First-principles data

FeZnP2O7 (P1, triclinic) was studied in HISS, where its volume equals 11.2 Å³ per atom.

Hf3TeSe2H3I3 (Cm, monoclinic) was studied in HSE06+D3, where its mean distance from Te to its 6 nearest neighbours equals 2.889 Å and its mean distance from Se to its 6 nearest neighbours equals 2.714 Å.

Within GAM, rock-salt InN is found to have a volume of 13.4 Å³ per atom. Measurements on InN (P63mc) find a volume of 15.39 Å³/atom (diffraction).

Au4SnSiS6 (Cm) was studied in HISS (remark: doubtful: it relaxed to a cell whose proportions differ from the given one's by over 8%), where its calculated band gap equals 2.80 eV.

rock-salt TiC (+1.5% strain along [001], no Poisson relaxation) was studied in AM05, where its calculated band gap equals 0.00 eV.

Ca2SrSe3 (P-3m1, trigonal) (at the lattice parameters of SrCa2S3) was studied in DD-RSH-CAM, where its calculated band gap equals 3.10 eV.

Within HSE06, Nb5TiN6 (R32, rhombohedral) is found to have a calculated band gap of 0.00 eV.

Within AM05, RbIBr2 (R-3m, rhombohedral) is found to have an elastic constant C13 of 5.82 GPa, an elastic constant C33 of 16.91 GPa, an elastic constant C44 of 4.80 GPa, a Poisson's ratio (Hill average) of 0.339, a longitudinal speed of sound in a polycrystal of 1.996 km/s and a transverse speed of sound in a polycrystal of 0.984 km/s.

Within HSE06, WV (Fd-3m, cubic) (remark: without LO-TO splitting) is found to have a highest zone-center phonon frequency of 300 cm⁻¹.

WTi5 (Cmmm, orthorhombic) was studied in PET-OMat-S (machine-learned potential), where its volume equals 17.0 Å³ per atom.

NbZr5N6 (P-6m2, hexagonal) was studied in PBEsol, where its lowest optical phonon at the zone centre (negative if imaginary) equals 82.27 cm⁻¹, its resistivity from phonons at 300 K (in the basal plane) equals 57.48 μΩ cm, its resistivity from phonons at 300 K (along c) equals 16.26 μΩ cm, its electron-phonon coupling constant λ equals 0.426 and its electrons' mean free path at 300 K equals 6.402 nm.

Within PET-OMAD-S (machine-learned potential), NbTiC (R3m, rhombohedral) is found to have a bulk modulus of 165 GPa.

Sn2ZnCdAs4 (I-4, tetragonal) (under 4.5 GPa pressure) was studied in HSE06, where its calculated band gap equals 0.77 eV.

Within MACE-MPA-0 (machine-learned potential), Ga2InAs2Sb (Cm, monoclinic) is found to have a volume of 27.9 Å³ per atom.

Within MACE-MPA-0 (machine-learned potential), ScNbO4 (C2/m) (+2.4% biaxial strain in the (001) plane, other dimensions held) is found to have a lowest optical phonon at the zone centre (negative if imaginary) of 35.45 cm⁻¹.

Within HSE12, BiRbFr2H6 (Fm-3m, cubic) is found to have a mean electron effective mass of 0.47 electron masses.